{"formula": "AgSn2Sb", "sg": "R-3m", "case": "-0.5% biaxial strain in the (0001) plane", "xc": "r2SCAN", "calculated band gap [eV]": 0.00}
{"formula": "BGeNi₄", "sg": "#123", "xc": "r2SCAN", "calculated band gap [eV]": 0.00}
{"formula": "O₆Sr₃W", "sg": "#12", "case": "-1% equibiaxial strain in (010)", "xc": "r2SCAN0", "calculated band gap [eV]": 5.51}
{"formula": "Pb₃SSe₂", "sg": "#164", "xc": "r2SCAN", "calculated band gap [eV]": 0.68}
{"formula": "Al₄As₃Ga₂P₃", "sg": "#6", "case": "-0.5% equibiaxial strain in (001)", "xc": "HSE06@PBE", "calculated band gap [eV]": 1.91}
{"formula": "C₁₈H₁₀Cl₂O₂S₂", "sg": "#2", "case": "at 2 GPa", "measured": "C18H10Cl2O2S2 (P-1) at ambient pressure: optical gap 2.08 eV (295 K, optical spectroscopy)", "xc": "GW (G0W0 from HSE06)", "calculated band gap [eV]": 3.03}
{"formula": "FeInS₇Y₃", "sg": "#173", "case": "at the lattice parameters of La₃FeInS₇", "xc": "SCAN+rVV10", "calculated band gap [eV]": 0.00}
{"formula": "C₁₄H₁₀Cl₄FeO₂S₇", "sg": "#2", "xc": "rev-vdW-DF2+U", "calculated band gap [eV]": 0.44}
{"formula": "CsNa₂RbSSe", "sg": "#38", "xc": "HSE06", "calculated band gap [eV]": 3.09}
{"formula": "C₄CaO₄", "sg": "#141", "xc": "PBE0", "calculated band gap [eV]": 6.25}
{"formula": "F₆MoSb", "sg": "#148", "xc": "r2SCAN50", "calculated band gap [eV]": 7.28}
{"formula": "Ba₂H₃N₃Sr₄", "sg": "#12", "case": "+1.5% equibiaxial strain in (010)", "xc": "HSE06", "calculated band gap [eV]": 2.60}
{"formula": "AsNb₂Ni", "sg": "#11", "xc": "HISS", "calculated band gap [eV]": 0.00}
{"formula": "ordered Zr₀.₂Ti₀.₈Se₂", "sg": "#164", "case": "at 3 GPa", "xc": "LDA", "calculated band gap [eV]": 0.00}
{"formula": "GeSe", "sg": "#194", "case": "at 0.5 GPa", "measured": "GeSe (orthorhombic, Pnma) at ambient pressure: band gap 1.16 eV", "xc": "HSE06", "calculated band gap [eV]": 0.00}
{"formula": "C₁₄H₉I", "sg": "#62", "xc": "r2SCAN+D4+SOC", "calculated band gap [eV]": 2.75}
{"formula": "C₂₆H₈Br₂F₁₄N₂O₄", "sg": "#2", "case": "at 0.5 GPa", "xc": "PBE0", "calculated band gap [eV]": 3.25}
{"formula": "Bi₈PdRh₂Zn", "sg": "#139", "xc": "HSE06", "calculated band gap [eV]": 0.00}
{"formula": "C₃Si", "sg": "#51", "case": "+4.5% (001) biaxial strain, out-of-plane dimension fixed", "xc": "HSE06", "calculated band gap [eV]": 1.75}
{"formula": "Ta₃Zr", "sg": "#225", "case": "at the lattice parameters of TiTa₃", "xc": "AM05", "calculated band gap [eV]": 0.00}
{"formula": "CoMoW₂", "sg": "#166", "xc": "HSE06", "calculated band gap [eV]": 0.00}
{"formula": "C₁₀H₁₂Br₂CuN₄O₂", "sg": "#2", "case": "at 4 GPa", "xc": "rVV10", "calculated band gap [eV]": 0.26}
{"formula": "YCoMn", "sg": "Pmma", "xc": "HSE06", "calculated band gap [eV]": 0.00}
{"formula": "BeHgPbSe4", "sg": "C2", "xc": "r2SCAN", "calculated band gap [eV]": 0.36}